{"compound": "B3AlN2Sb2", "space_group": "P3m1, No. 156", "method": "GGA-PBEsol", "computed electronic band gap [eV]": 0.0}
{"compound": "bismuth iron oxide", "space_group": "R3c, No. 161", "system": "+0.5% biaxial strain in the (0001) plane", "method": "GGA-PBEsol", "remark": "not the ground state", "unit cell dimension a [Å]": 5.487, "lattice parameter c [Å]": 13.31, "mass per unit volume [g/cm3]": 8.981, "mean nearest-neighbor separation [Å]": 2.035, "shortest Bi–neighbor distance in the first coordination shell [Å]": 2.374, "maximum first-shell bond length around bismuth [Å]": 2.438, "experimental value": "unstrained BiFeO3 (rhombohedral R3c): density = 8.33 g/cm³ (powder, X-ray density, XRD Rietveld); unstrained BiFeO3 (R3c): a = 5.579, c = 13.869 Å (298 K, diffraction)"}
{"compound": "ordered MoS0.25Se1.75", "space_group": "Cm, No. 8", "system": "at 1 GPa", "method": "PBE+D3(BJ)", "hole effective mass (harmonic mean over directions) [m_e]": 0.866}
{"compound": "hafnium(IV) silicate", "space_group": "F-43m, No. 216", "method": "GGA-PBEsol", "volume [Å^3/atom]": 23, "experimental value": "HfSiO4 (I41/amd): volume = 10.73 Å³/atom (diffraction)"}
{"compound": "Cs2YAgCl6", "space_group": "Fm-3m, No. 225", "system": "+2% biaxial strain in the (001) plane, other dimensions held", "method": "GGA-PBEsol", "computed electronic band gap [eV]": 3.5}
{"compound": "Ti6CN5", "space_group": "P2/m", "system": "+1.12% shear strain between [010] and [100]", "method": "GGA-PBEsol", "mean nearest-neighbor separation [Å]": 2.098, "shortest Ti–neighbor distance in the first coordination shell [Å]": 2.091, "maximum first-shell bond length around titanium [Å]": 2.132}
{"compound": "Cu2AlSb", "space_group": "Pmn2_1, No. 31", "system": "-1.5% uniaxial strain along [001]", "method": "PET-OMat-S (machine-learned potential)", "E(ε) − E(0) [meV per atom]": 1.190, "stress along the uniaxial loading direction (positive for tension) [GPa]": -1.606}
{"compound": "B2Te5", "space_group": "I4/m, No. 87", "method": "GGA-PBE", "ΔE_f [eV/atom]": 0.2}
{"compound": "Pb3HgSe4", "space_group": "Pm, No. 6", "method": "PBE+D3(BJ)", "remark": "doubtful: so small a gap may close between the k-points", "computed electronic band gap [eV]": 0.0}
{"compound": "In2Ga3AlN6", "space_group": "Cm", "system": "-3% biaxial strain in the (001) plane", "method": "GGA-PBEsol", "electron effective mass [m_e]": 0.14}
{"compound": "MnP-type FeP", "space_group": "Pnma", "system": "+3% biaxial strain in the (001) plane", "method": "GGA-PBEsol", "volume [Å^3/atom]": 11, "experimental value": "unstrained FeP (Pnma): volume = 11.80 Å³/atom (diffraction)"}
{"compound": "ThGa2", "space_group": "I4_1/amd, No. 141", "system": "+0.8% biaxial strain in the (001) plane", "method": "r²SCAN", "lowest ω_opt(Γ) (< 0 if imaginary) [cm^-1]": 53.91}
{"compound": "Mn2P3O10", "space_group": "P2_1/m, No. 11", "method": "PBE+U", "maximum site-projected spin moment [Bohr magnetons]": 4.380}
{"compound": "AlB2N3", "space_group": "P6_3/mmc, No. 194", "system": "at 3 GPa", "method": "PBEsol+D3(BJ)", "electron effective mass [m_e]": 0.52}
{"compound": "ordered MgSn0.5Si0.5N2", "space_group": "I-4, No. 82", "system": "-0.8% uniaxial strain along [001]", "method": "GGA-PBE", "remark": "without LO-TO splitting", "ω_max(Γ) [cm^-1]": 751}
{"compound": "hexagonal GST147", "space_group": "P-3m1, No. 164", "method": "rev-vdW-DF2", "volume [Å^3/atom]": 32}
{"compound": "ZnBi2O6", "space_group": "P4_2/mnm, No. 136", "system": "+2% biaxial strain in the (001) plane", "method": "PET-OMat-S (machine-learned potential)", "E(ε) − E(0) [meV per atom]": 5.572, "mean in-plane stress (negative in compression) [GPa]": 3.230}
{"compound": "NiAs-type ScTe", "space_group": "P63/mmc", "method": "GGA-PBEsol", "remark": "without LO-TO splitting", "ω_max(Γ) [cm^-1]": 228}
{"compound": "ordered Sn0.25Ge0.25Si0.5O2", "space_group": "Cmm2, No. 35", "method": "GGA-PBE", "volume [Å^3/atom]": 10}
{"compound": "tetra-auricupride (AuCu)", "method": "DFT-LDA", "volume [Å^3/atom]": 14, "experimental value": "volume = 14.39 Å³/atom (diffraction)"}
{"compound": "RbCrTi3O8", "space_group": "Cm, No. 8", "method": "PBE+U", "maximum site-projected spin moment [Bohr magnetons]": 2.930}
{"compound": "Ba2SrTi3O9", "space_group": "Pmm2, No. 25", "system": "-2.4% uniaxial strain along [001]", "method": "rigid-ion Morse (force field)", "remark": "doubtful", "E(ε) − E(0) [meV per atom]": 3.459, "stress along the uniaxial loading direction (positive for tension) [GPa]": -3.757}
{"compound": "CuAl2", "space_group": "I4/mmm", "system": "-1.2% biaxial strain in the (001) plane", "method": "MACE-MPA-0 (machine-learned potential)", "volume [Å^3/atom]": 14, "experimental value": "unstrained CuAl2 (I4/mcm): volume = 14.96 Å³/atom (diffraction)"}
{"compound": "ordered In0.2Ga0.6Al0.2P", "space_group": "R3m, No. 160", "method": "GGA-PBEsol", "hole effective mass (harmonic mean over directions) [m_e]": 0.273, "Hill shear modulus [GPa]": 45.70, "Young's modulus E in the Hill approximation [GPa]": 115.3, "elastic stiffness c11 [GPa]": 148.2, "elastic stiffness c12 [GPa]": 48.96}
{"compound": "Rb4HCl3", "space_group": "P4/mmm, No. 123", "system": "-1% biaxial strain in the (100) plane", "method": "r²SCAN", "computed E_g (direct) [eV]": 4.009}
{"compound": "In3GaO6", "space_group": "R3", "method": "HSE06@PBE", "computed electronic band gap [eV]": 2.7}
{"compound": "CuPt-ordered Ga0.5Al0.5As", "space_group": "R3m, No. 160", "method": "HSE03", "computed E_g (direct) [eV]": 1.701}
{"compound": "α-beryllium dichloride", "method": "HSE06@PBE", "computed E_g (direct) [eV]": 8.047}
{"compound": "AlBN2", "space_group": "Pmm2, No. 25", "system": "at 1.5 GPa", "method": "r²SCAN+rVV10", "electron effective mass [m_e]": 0.48}
{"compound": "ordered Na0.5Li0.5Br", "space_group": "P4/mmm, No. 123", "method": "GGA-PBEsol", "incompressibility [GPa]": 25}
{"compound": "Rb4Mn3O6", "space_group": "P-1, No. 2", "method": "PBE+U", "unit cell dimension a [Å]": 5.917, "unit cell dimension b [Å]": 6.144, "lattice parameter c [Å]": 8.262}
{"compound": "B2NSb", "space_group": "Cmm2, No. 35", "method": "PBE+D3(BJ)", "near-Fermi-level density of states (DOS, window half-width ≈ 0.2 eV) [states/eV per atom]": 0.227, "average electron speed at the Fermi level [10⁵ m/s]": 6.479}